Computed values

Compound  Space group  Case  Theory  Remark  Result  experiment
AuCu3-type Ga3Sc  -  -  GGA-PBEsol  -  density of states within about 0.2 eV of the Fermi level 0.434 states/eV per atom; shear modulus (Hill average) 43.87 GPa; Young's modulus (Hill average) 111.9 GPa; elastic constant C11 146.7 GPa; elastic constant C12 51.19 GPa; elastic constant C44 41.46 GPa  -
rubidium hexafluorosilicate  Fm-3m, No. 225  -  HSE06@PBE  -  theoretical band gap 9.60 eV  -
cubic sodium molybdate  -  -  PET-OMAD-S (machine-learned potential)  -  volume 13.5 Å³ per atom  volume 13.50 Å³/atom (298 K, diffraction)
3C-SiC  F-43m  -3% uniaxial strain along [001]  GGA-PBEsol  doubtful: the result may have an error that comes from the set-up or the analysis  mean electron effective mass 0.30 electron masses  unstrained SiC (zincblende, F-43m): electron mass 0.31 m_e